BaPb2Te3 (space group P-3m1)
functional: MACE-MPA-0 (machine-learned potential)
volume: 38.3 Å³ per atom

Co2PtNi (space group P4/mmm), -2.4% biaxial strain in the (001) plane, other dimensions held
functional: GGA-PBEsol
net magnetic moment: 1.11 μB per atom

Magnéli phase V9O17, +1.5% biaxial strain in the (001) plane
functional: r²SCAN
net magnetic moment: 0.42 μB per atom

Ca2MnSbO6 (space group C2/m)
functional: r²SCANh
remark: not the ground state
calculated band gap: 2.03 eV

La2PdAl (space group P4/mmm)
functional: GGA-PBEsol
formation energy: -0.45 eV per atom

CoRhAl (space group F-43m)
functional: PET-OMat-S (machine-learned potential)
bulk modulus: 134 GPa

CoRu2Pd3 (space group R32)
functional: HSE06
density of states within about 0.2 eV of the Fermi level: 0.488 states/eV per atom
spin polarisation near the Fermi level: -45.13 %
largest spin moment on one atom: 2.376 μB

NaSbO3 (space group Cmcm), +2% uniaxial strain along [010]
functional: GGA-PBEsol
energy relative to the unstrained cell: 3.557 meV/atom
uniaxial stress, positive in tension: 5.044 GPa

UAsSe (space group I4/mmm)
functional: GGA-PBEsol
volume: 20.8 Å³ per atom
measured: UAsSe (P4/nmm): volume = 22.11 Å³/atom (diffraction)

LaAu2Si2 (space group P4/nmm), on the lattice of UAu2Si2
functional: HSE06
calculated band gap: 0.00 eV

Ta2Te8ICl (space group C2)
functional: r²SCAN0
calculated smallest direct gap: 1.359 eV

Fe3Co3PdNi5 (space group Pmm2), at 4 GPa
functional: SOGGA
net magnetic moment: 1.38 μB per atom

NaNCO (space group R3m)
functional: DD-RSH-CAM
calculated band gap: 8.95 eV

B5PAs2Sb2 (space group I-4m2)
functional: GGA-PBEsol
remark: without LO-TO splitting
highest zone-center phonon frequency: 705 cm⁻¹

Ta3W3Mo2 (space group Cmm2)
functional: HSE06
density of states within about 0.2 eV of the Fermi level: 0.534 states/eV per atom

WNi2Si3 (space group Pmc21)
functional: PBEsol+DMFT
largest lasting moment of a d shell in the paramagnet: 0.033 μB
largest instantaneous moment of a d shell: 0.982 μB
mass enhancement of the quasiparticles: 1.081

PdNi3B2 (space group Fmm2)
functional: r²SCAN
longest distance from Ni to its first shell of neighbours: 2.212 Å

MgCdSe2 (space group I-42d)
functional: HSE06
bulk modulus: 50 GPa

Ca4SSe3 (space group R-3m)
functional: revPBE0
calculated band gap: 3.82 eV

Mn2NiAl3 (space group P4/mmm)
functional: GGA-PBEsol
lowest optical phonon at the zone centre (negative if imaginary): 147.8 cm⁻¹
reflectance at 589 nm: 49.81 %
refractive index at 589 nm: 2.504
extinction coefficient at 589 nm: 2.771
refractive index at 193 nm: 1.933
extinction coefficient at 193 nm: 2.549

KZrS2 (space group R-3m)
functional: HSE06
density of states within about 0.2 eV of the Fermi level: 0.328 states/eV per atom
mean Fermi velocity: 6.297 10⁵ m/s

Ba2UP2O10 (space group C2/m), +2.25% biaxial strain in the (100) plane
functional: DD-PBE0
calculated smallest direct gap: 6.286 eV

GaAl4PAs4 (space group R3m), +2.25% shear strain between [1-100] and [11-20]
functional: r²SCAN
hole mass (harmonic mean over directions): 0.261 m_e
energy relative to the unstrained cell: 1.804 meV/atom
shear stress: 1.153 GPa

RhPd3 (space group Pmmm)
functional: PBEsol+DMFT
calculated band gap: 0.00 eV